AgLiTa2O6 in R3 | DFT-PBEsol | calculated direct band gap: 2.181 eV
Mg$_2$SnO$_3$ in Immm, No. 71, cell parameters taken from Mg$_2$ZnO$_3$ | DFT-PBE | ⟨d$_{NN}$⟩: 2.006 Å | mean Sn-site bond distance (CN = 6): 2.292 Å
GaAlPSb in R3m, -3% biaxial strain in the (10-10) plane | DFT-PBEsol | strain energy per atom: 19.37 meV/atom | average in-plane normal stress (+ tensile, − compressive): -4.343 GPa
L10 FePt in P4/mmm, No. 123, +1% (001) biaxial strain | SCAN | N(E) within ~0.2 eV of E$_F$: 0.608 states/eV per atom | average Fermi velocity: 5.399 10⁵ m/s | degree of spin polarisation around E$_F$: -56.02 % | largest local spin magnetic moment μ$_{spin}$: 3.246 Bohr magnetons | strain energy per atom: 2.490 meV/atom | average in-plane normal stress (+ tensile, − compressive): 3.201 GPa [experiment: FePt (P4/mmm): ordered moment 2.8 μB (for Fe, by neutron diffraction, on a bulk sample)]
DyCoPt in P6$_3$/mmc, No. 194 | DFT-PBE | ΔH$_f$: -0.7 eV per atom
SnGeSi$_4$N$_8$ in Pm, No. 6 | DFT-PBE | CBM effective mass: 0.42 m_0
NbW3S8 in Cm, -3% uniaxial strain along [010] | LAK | N(E) within ~0.4 eV of E$_F$: 0.286 states/eV per atom
rock-salt ScP | DFT-PBEsol | ΔH$_f$: -1.6 eV per atom [experiment: formation enthalpy -343 kJ/mol (298 K, Knudsen effusion at 1767-2209 K)]
6H-SiC in P63mc, started as P63mc (form 1) | PET-OMat-S (machine-learned potential) (remark: doubtful: it includes the strain energy of another functional's geometry) | ΔH$_f$: -0.3 eV per atom [experiment: formation enthalpy -65.2 kJ/mol (6H, 298 K)]
tetragonal FeTe in P4/nmm, No. 129 | r2SCAN+rVV10 | magnetization M: 1.2 μ_B/atom
SnSi$_2$Se$_6$ in C2, No. 5 | DFT-PBE | calculated band gap: 0.8 eV
InB5N6 in P3m1 | rev-vdW-DF2 | calculated band gap: 0.0 eV
Sn$_2$SiGeO$_8$ in P1, No. 1, +0.8% (010) biaxial strain | DFT-PBEsol | calculated direct band gap: 2.605 eV
lautite (CuAsS) in Pnma, No. 62, +1% (010) biaxial strain | DFT-PBE | N(E) within ~0.4 eV of E$_F$: 0.098 states/eV per atom | strain energy per atom: 1.403 meV/atom | average in-plane normal stress (+ tensile, − compressive): 1.208 GPa
LaLuTaNbO$_8$ in P2, No. 3, +2% (010) biaxial strain | LAK | calculated direct band gap: 4.272 eV
ordered MnS$_{0.5}$Se$_{0.5}$ in P$\bar{6}$m2, No. 187, 10 GPa | PET-OMat-S (machine-learned potential) | volume: 14 Å^3/atom
GeSi$_2$O$_6$ in C2, No. 5, under uniaxial strain of -1.6% in the [001] direction | mBJ | calculated band gap: 6.9 eV
antifluorite Mg$_2$Sn, 1 GPa | DFT (LDA) (remark: without LO-TO splitting) | maximum zone-center phonon frequency (no LO-TO splitting): 228 cm-1 [experiment: Mg2Sn (antifluorite, Fm-3m) at ambient pressure: highest zone-centre phonon 221 cm⁻¹ (ceramic, 300 K, Raman spectroscopy)]
CuPt-ordered Ga$_{0.5}$Al$_{0.5}$As | DFT-PBEsol (remark: without LO-TO splitting) | maximum zone-center phonon frequency (no LO-TO splitting): 358 cm-1
ordered Zr$_{0.5}$Ti$_{0.5}$O$_2$ in P2/c, No. 13, +1.2% (001) biaxial strain | DFT-PBE | calculated direct band gap: 2.690 eV [experiment: unstrained Zr0.5Ti0.5O2 (alloy, Pbcn): band gap 3.65 eV (diffuse reflectance at room temperature)]
SrPbTiSnO$_6$ in Pmmm, No. 47, 2.5 GPa | PET-MAD-S 1.6 (machine-learned potential) | volume: 13 Å^3/atom
ordered PdGe$_{0.5}$Si$_{0.5}$ in P4/mmm, No. 123 | SCAN | N(E) within ~0.2 eV of E$_F$: 0.446 states/eV per atom | average Fermi velocity: 7.051 10⁵ m/s
MgCd$_4$ZnTe$_6$ in Cm, No. 8 | PET-MAD-S 1.6+D3(BJ) (machine-learned potential) | ΔH$_f$: -0.6 eV per atom
L10 VIr in P4/mmm, No. 123 | PET-OMat-S (machine-learned potential) | volume: 14 Å^3/atom [experiment: volume 13.79 Å³/atom (diffraction)]
LaYAl$_2$O$_6$ in P4/mmm, No. 123 | SevenNet-0 (machine-learned potential) (remark: without LO-TO splitting) | maximum zone-center phonon frequency (no LO-TO splitting): 784 cm-1
MgCdSSe in P3m1, No. 156, -2.4% (10$\bar{1}$0) biaxial strain | DFT-PBE | volume: 26 Å^3/atom
RuCoVSi6 in P3m1 | DFT-r2SCAN | N(E) within ~0.2 eV of E$_F$: 0.476 states/eV per atom
MnFe$_6$Pt in P4/mmm, No. 123, under uniaxial strain of +0.5% in the [110] direction | PET-OMat-S (machine-learned potential) | volume: 12 Å^3/atom
MoCrO$_6$ in Amm2, No. 38, +1.5% (001) biaxial strain | MACE-MPA-0 (machine-learned potential) | volume: 16 Å^3/atom
HgBr in P63mc | DFT (LDA) | ΔH$_f$: -0.3 eV per atom [experiment: Hg2Br2 (tetragonal, I4/mmm): formation enthalpy -206.9 kJ/mol]
InYAlN3 in P21 | GW (G0W0@PBE) | calculated direct band gap: 3.227 eV
PbZnSeTe in R3m | MACE-MPA-0 (machine-learned potential) | min. optical phonon freq. at Γ (imag. as negative): 23.46 cm-1